Calculated properties

| formula | symmetry | functional | shear modulus of elasticity [GPa] | Young's modulus of elasticity [GPa] | experiment |
|---|---|---|---|---|---|
| Cs3NiO3 | P-1 | r2SCAN+U | 8 | 22 | - |
| AlAs | P6_3mc | DFT (r2SCAN) | 44 | 111 | AlAs (F-43m): shear modulus = 44 GPa, Young's modulus = 116 GPa |
| MgSb4O11 | C2 | DFT (r2SCAN) | 96 | 239 | - |
| La2Cu2In | P4/mbm | DFT (r2SCAN) | 22 | 58 | - |
| NaSc3O3N | Pm-3m | DFT (r2SCAN) | 134 | 324 | - |
| hexagonal TaB2 | - | DFT (PBEsol) | 215 | 527 | shear modulus = 228 GPa (powder), Young's modulus = 551 GPa (powder) |
| CsCuS2 | Cmcm | DFT (r2SCAN) | 6 | 16 | - |
| Sr7Al6HfO18 | R-3 | DFT (r2SCAN) | 38 | 101 | - |
| Gd2Ta2O5N2 | I4122 | DFT (r2SCAN) | 103 | 260 | - |
| Ca5Bi3Ti3Ta5O28 | P1 | DFT (r2SCAN) | 89 | 223 | - |
| LiAlW2Si3N8 | P63/mmc | DFT (r2SCAN) | 86 | 219 | - |
| BSeCl | P6_3mc | r2SCAN+rVV10 | 24 | 59 | - |
| Y4Mg3Ag10 | Cmce | DFT (r2SCAN) | 29 | 76 | - |
| GaIrSe3 | P-3m1 | r2SCAN+rVV10 | 27 | 68 | - |
| RaHfSe3 | C2/m | r2SCAN+rVV10 | 12 | 33 | - |
| ZnB2S4 | I-4 | r2SCAN+rVV10 | 55 | 138 | - |
| BeGeP2 | Pna2_1 | DFT (r2SCAN) | 70 | 168 | - |
| Ga3Rh5O12 | R3 | DFT (r2SCAN) | 102 | 269 | - |
| CoBe6 | R-3 | DFT (LDA) | 56 | 150 | - |
| In3Se2S2 | R-3m | r2SCAN+rVV10 | 19 | 50 | - |
| NaSc3S4 | R-3m | DFT (PBEsol) | 42 | 107 | - |
| cinnabar-type HgSe | P3121 | r2SCAN+rVV10 | 14 | 36 | HgSe (F-43m): shear modulus = 14.8 GPa (isotropic average of measured elastic constants) |
| LiYF4 | P4/nbm | DFT (r2SCAN) | 28 | 76 | LiYF4 (I41/a): shear modulus = 32 GPa, Young's modulus = 75 GPa |
| Ge3SiO8 | Cmmm | r2SCAN+rVV10 | 166 | 414 | - |
| zinc-blende CoSe | - | DFT (r2SCAN) | 27.6 | 71.9 | - |
| SrCa3Al2Ge2O12 | P-4m2 | r2SCAN+rVV10 | 113 | 284 | - |
| Nb8V2Re4O7 | P4/mmm | DFT (r2SCAN) | 150 | 379 | - |
| Ru3PdIn4 | Im-3m | r2SCAN+rVV10 | 78 | 205 | - |
| Co2Pt3 | I4/mmm | DFT (r2SCAN) | 99 | 260 | - |
| Hf2Au3 | I4/mmm | r2SCAN+rVV10 | 41 | 113 | - |
| Ag3Sn2Si3P6 | I-43m | DFT (r2SCAN) | 39 | 100 | - |
| α-LaB3O6 | - | DFT (r2SCAN) | 56.2 | 147 | - |